First-principles data

At the r2SCAN meta-GGA level, TaNi2 (I4/mmm) shows an average volume per atom of 12.9 Å^3/atom. When it is measured, the volume is 13.11 Å³/atom (diffraction).
According to r2SCAN meta-GGA, rhombohedral NaRuO3 (R-3) has a ρ of 4.66 g/cm³, a decomposition energy ΔEd (compound minus competing phases) of -23 meV/atom and a cohesive energy (E_coh) of 4.59 eV atom⁻¹.